DFT results

With DFT-HSE06, we obtain for Zn substituting for Al (site 1 of 2) in In2Ga2Al3Sb7 (space group Imm2) (1 in 6) a calculated widest DOS gap near the Fermi level E_F of 0.938 eV and a calculated E_LUMO − E_HOMO of 0.000 eV.

Calculations on O_Cl in Ba2NCl (space group R-3m, rhombohedral) (doped with 14.3% oxygen) with DFT-PBEsol yield a calculated widest DOS gap near the Fermi level E_F of 1.051 eV and a calculated E_LUMO − E_HOMO of 0.000 eV.

Calculations on In3Ga2Al2Sb7 (space group Cm, monoclinic) with DFT-HSE06 yield a calculated widest DOS gap near the Fermi level E_F of 0.549 eV and a calculated E_LUMO − E_HOMO of 0.549 eV.

Calculations on Bi_Mo (site 1 of 2) in ordered W0.5Mo0.5S1.5Se0.5 (space group Imm2, orthorhombic) (site fraction 1/4) with HSE06+D3(BJ) (remark: doubtful: the moment doesn't fit the electron count, so bands are partly filled on this k-mesh) yield a calculated widest DOS gap near the Fermi level E_F of 0.324 eV, a calculated E_LUMO − E_HOMO of 0.000 eV, a cell spin magnetic moment of 0.500 Bohr magnetons and a highest spin magnetic moment among all atomic sites of 0.309 Bohr magnetons.

With DFT-HSE06, we obtain for Te_Se in LiCuGa2Se4 (space group I-42m, tetragonal) (doped with 12.5% tellurium) a calculated widest DOS gap near the Fermi level E_F of 1.181 eV and a calculated E_LUMO − E_HOMO of 1.181 eV.

With DFT (LDA), we obtain for a vanadium-for-Ge substitution (6-fold site) in post-titanite CaGe2O5 (site fraction 1/8) a calculated widest DOS gap near the Fermi level E_F of 1.899 eV and a calculated E_LUMO − E_HOMO of 0.328 eV.

Calculations on In substituting for Pb in SbPbF7 (space group P-1) (1 in 4) with DFT-HSE06 yield a calculated widest DOS gap near the Fermi level E_F of 2.806 eV, a calculated E_LUMO − E_HOMO of 1.923 eV, a cell spin magnetic moment of 1 Bohr magnetons and a highest spin magnetic moment among all atomic sites of 0.240 Bohr magnetons.

With HSE12s, we obtain for Co_Sn in stannite Cu2CdSnS4 (site fraction 1/4) (remark: doubtful: the moment doesn't fit the electron count, so bands are partly filled on this k-mesh) a calculated widest DOS gap near the Fermi level E_F of 1.262 eV, a calculated E_LUMO − E_HOMO of 0.000 eV, a cell spin magnetic moment of 2.75 Bohr magnetons and a highest spin magnetic moment among all atomic sites of 2.540 Bohr magnetons. In the lab, undoped Cu2CdSnS4 (I-42m) shows a band gap of 1.38 eV.

With CAM-B3LYP, we obtain for Hg_Zn^{×} (site 2 of 3) in CdHg3Zn3Te7 (space group R3m, rhombohedral) (calculated in a cell of 42 atoms) a calculated widest DOS gap near the Fermi level E_F of 2.882 eV and a calculated E_LUMO − E_HOMO of 2.882 eV.

With DFT-r2SCAN, we obtain for Al_Sn in KSn2I5 (space group Fmmm, orthorhombic) (site fraction 1/8) a calculated widest DOS gap near the Fermi level E_F of 1.065 eV and a calculated E_LUMO − E_HOMO of 1.065 eV.

Calculations on Au_Sc^{×} in BaScAuSe3 (space group P2_1/m, monoclinic) (calculated in a cell of 24 atoms) with DFT-HSE06 yield a calculated widest DOS gap near the Fermi level E_F of 0.447 eV.

Calculations on Ge_In in orthorhombic LaInO3 (site fraction 1/8) with DFT-HSE06 yield a calculated widest DOS gap near the Fermi level E_F of 3.919 eV and a calculated E_LUMO − E_HOMO of 0.000 eV.

Calculations on Ag_In in thortveitite-type In2Ge2O7 (site fraction 1/6) with evGW0@r2SCAN (remark: doubtful) yield a calculated widest DOS gap near the Fermi level E_F of 2.171 eV. As measured, undoped In2Ge2O7 (C2/m) has a band gap of 4.43 eV.

Calculations on Cr_i^{×} in MgCrF6 (space group P312, trigonal) (calculated in a cell of 24 atoms) with HSE12s yield a calculated widest DOS gap near the Fermi level E_F of 5.635 eV, a calculated E_LUMO − E_HOMO of 5.635 eV, a cell spin magnetic moment of 12 Bohr magnetons and a highest spin magnetic moment among all atomic sites of 2.617 Bohr magnetons.

Calculations on V_K^{×} in KTlSe2 (space group I4/mcm, tetragonal) (calculated in a cell of 32 atoms) with r2SCAN-L yield a calculated widest DOS gap near the Fermi level E_F of 1.290 eV and a calculated E_LUMO − E_HOMO of 0.000 eV.

Calculations on WMo3S7Se (space group Cm) with HSE06@PBE yield a calculated widest DOS gap near the Fermi level E_F of 1.342 eV and a calculated E_LUMO − E_HOMO of 1.342 eV.

Calculations on V_Mo^{×} (site 1 of 4) in MoO3 (space group P1, triclinic) (calculated in a cell of 32 atoms) with DD-RSH-CAM yield a calculated widest DOS gap near the Fermi level E_F of 3.123 eV and a calculated E_LUMO − E_HOMO of 3.123 eV. Experimentally, undoped MoO3 (orthorhombic alpha-MoO3, Pnma) has a band gap of 3.2 eV.

Calculations on SrRu2O6 (space group P-31m, trigonal) with B3LYP (remark: doubtful) yield a calculated widest DOS gap near the Fermi level E_F of 0.651 eV. Experimentally, it has a band gap of 0.4 eV (single crystal, 10 K, Ru L3 RIXS).

With AM05, we obtain for Li substituting for Sn (next to 3 S and 3 Te) in Pb4Sn2S3Te3 (space group P3m1) (1 in 6) a calculated widest DOS gap near the Fermi level E_F of 0.432 eV and a calculated E_LUMO − E_HOMO of 0.000 eV.

With DFT-r2SCAN, we obtain for V_Cd^{×} in KCdCO3F (space group P-6c2, hexagonal) (calculated in a cell of 42 atoms) (remark: doubtful: the moment doesn't fit the electron count, so bands are partly filled on this k-mesh) a calculated widest DOS gap near the Fermi level E_F of 3.647 eV and a calculated E_LUMO − E_HOMO of 0.000 eV. When undoped KCdCO3F (P-6m2) is measured, the optical gap is 5.11 eV (powder, diffuse reflectance).

Calculations on Cl_O in La3YO6 (space group P-6m2, hexagonal) (site fraction 1/18) with DFT-PBEsol yield a calculated widest DOS gap near the Fermi level E_F of 1.599 eV and a calculated E_LUMO − E_HOMO of 0.000 eV.

Calculations on V_Te^{×} (site 1 of 6) in Bi2Sb4Se3Te6 (space group P3m1, trigonal) (calculated in a cell of 45 atoms) with HSE06+D3(BJ) yield a calculated widest DOS gap near the Fermi level E_F of 0.275 eV and a calculated E_LUMO − E_HOMO of 0.275 eV.

Calculations on CaGa4O7 (space group C2/c, monoclinic) with DD-r2SCANH yield a calculated widest DOS gap near the Fermi level E_F of 6.182 eV and a calculated E_LUMO − E_HOMO of 6.182 eV.

Calculations on X2-Sc2SiO5 (space group C2/c, monoclinic) with DFT-HSE06 yield a calculated widest DOS gap near the Fermi level E_F of 6.395 eV and a calculated E_LUMO − E_HOMO of 6.395 eV.

Calculations on O_i^{×} in Zn6S3Se2Te (space group P3m1, trigonal) (calculated in a cell of 36 atoms) with GW (G₀W₀@PBEsol) yield a calculated widest DOS gap near the Fermi level E_F of 1.469 eV and a calculated E_LUMO − E_HOMO of 1.469 eV.

Calculations on Lu substituting for Sr in Ruddlesden-Popper Sr2TiO4 (space group I4/mmm) (1 in 10) with DFT-HSE06 yield a calculated widest DOS gap near the Fermi level E_F of 3.377 eV and a calculated E_LUMO − E_HOMO of 0.000 eV. Experimentally, undoped Sr2TiO4 (I4/mmm) has a band gap of 3.52 eV (powder, 295 K, diffuse reflectance).

With r2SCAN+D3(BJ)-ATM, we obtain for Re substituting for Ga in wurtzite GaN (space group P63mc) (2.78% Re) a calculated widest DOS gap near the Fermi level E_F of 2.400 eV and a calculated E_LUMO − E_HOMO of 0.000 eV. When undoped GaN (wurtzite, P63mc) is measured, the band gap is 3.42 eV (300 K).

With DFT-HSE06, we obtain for Ga5AlP2Sb4 (space group P1) a calculated widest DOS gap near the Fermi level E_F of 1.316 eV and a calculated E_LUMO − E_HOMO of 1.316 eV.

With DFT-HSE06, we obtain for Pb substituting for In (site 3 of 3) in ScIn3Al4N8 (space group P3m1) (1 in 9) a calculated widest DOS gap near the Fermi level E_F of 1.477 eV and a calculated E_LUMO − E_HOMO of 0.000 eV.

Calculations on Na_Ag (site 1 of 2) in Rb2Ag2GeS4 (space group C2/c, monoclinic) (site fraction 1/8) with DFT-r2SCAN yield a calculated widest DOS gap near the Fermi level E_F of 2.352 eV and a calculated E_LUMO − E_HOMO of 2.352 eV.

Calculations on Ir substituting for Zn (site 4 of 4) in 8H-ZnS (space group P63mc) (1 in 24) with r2SCANh yield a calculated widest DOS gap near the Fermi level E_F of 1.442 eV, a calculated E_LUMO − E_HOMO of 1.442 eV, a cell spin magnetic moment of 3 Bohr magnetons and a highest spin magnetic moment among all atomic sites of 1.622 Bohr magnetons. Experimentally, undoped ZnS (8H, P63mc) has a band gap of 3.83 eV.

Calculations on Lu_Pb (site 2 of 2) in Pb3O4 (space group Pbam, orthorhombic) (site fraction 1/12) with DFT-HSE06 yield a calculated widest DOS gap near the Fermi level E_F of 1.282 eV and a calculated E_LUMO − E_HOMO of 0.000 eV. Experimentally, undoped Pb3O4 (P42/mbc) has a band gap of 2.1 eV (diffuse reflectance spectroscopy).